DFT results

[EAM (force field)] B2 MgPd, +2% uniaxial deformation along [001]: lowest zone-centre optic mode frequency (negative when imaginary) = 275.4 cm⁻¹
[SevenNet-0 (machine-learned potential)] Hg2Cd2S3Se (space group P3m1), -0.5% biaxial strain in the (11-20) plane: E(ε) − E(0) = 0.255 meV/atom, direction-averaged in-plane stress σ_ip (positive for tension) = -0.296 GPa
[DFT-PBEsol] PbGeSSe (space group Pmc21): computed VBM–CBM gap = 0.73 eV
[DFT-PBEsol] WC-type NbN (space group P-6m2), +1.5% biaxial strain in the (0001) plane: density of electronic states g(E) within roughly 0.2 eV on either side of the Fermi level = 0.131 states/eV per atom, E(ε) − E(0) = 10.93 meV/atom, direction-averaged in-plane stress σ_ip (positive for tension) = 10.92 GPa
[DFT-PBE] MgZnO2 (space group R-3m), +1.5% biaxial strain in the (0001) plane: unit-cell edge length a = 3.088 Å, unit-cell parameter c = 14.69 Å, density ρ = 4.999 g/cm³, average nearest-neighbor distance = 2.152 Å, d_min(Mg–first shell) = 2.142 Å, longest Mg bond length in the first coordination shell = 2.142 Å
[PBE+D3(BJ)] Bi2Te2Se (space group R3m): unit-cell edge length a = 4.309 Å, unit-cell parameter c = 29.52 Å, density ρ = 7.893 g/cm³, average nearest-neighbor distance = 3.023 Å, d_min(Bi–first shell) = 2.909 Å, longest Bi bond length in the first coordination shell = 3.264 Å [measured: Bi2Te2Se (kawazulite, R-3m): density 7.5 g/cm³]
[DFT-PBE] Li4AgI5 (space group I4/mmm): density ρ = 4.591 g/cm³, average nearest-neighbor distance = 3.001 Å, unit-cell edge length a = 4.284 Å, unit-cell parameter c = 30.36 Å, ⟨d_NN⟩ (I site, 6-fold coordination) = 3.031 Å
[SevenNet-0 (machine-learned potential)] In5GaN4As2 (space group P31m): lowest zone-centre optic mode frequency (negative when imaginary) = 51.30 cm⁻¹
[HSE06@PBE] boron nitride (space group Fmm2), biaxially strained by +1.2% in the (010) plane: computed VBM–CBM gap = 4.59 eV [measured: unstrained BN (hexagonal, P63/mmc): band gap 6.5 eV (approximate)]
[DFT-PBE] orthorhombic SrCuO2, biaxially strained by -1.5% in the (001) plane: unit-cell edge length a = 3.595 Å, length of lattice vector b = 15.95 Å, unit-cell parameter c = 4.028 Å, density ρ = 5.266 g/cm³, average nearest-neighbor distance = 2.023 Å, d_min(O–first shell) = 1.885 Å [measured: SrCuO2 (orthorhombic, zigzag Cu-O chains, Cmcm): a = 3.574, b = 16.332, c = 3.911 Å (powder X-ray diffraction, on the paper's own axes); unstrained SrCuO2 (Cmcm): density 5.32 g/cm³ (single crystal, X-ray density)]
[DFT-PBEsol] ordered Nb0.5Ta0.5C (space group P4/mmm): density of electronic states g(E) within roughly 0.2 eV on either side of the Fermi level = 0.330 states/eV per atom, ⟨v_F⟩ = 8.757 10⁵ m/s
[LAK] ordered HgS0.5Se0.5 (space group P3m1): computed VBM–CBM gap = 0.00 eV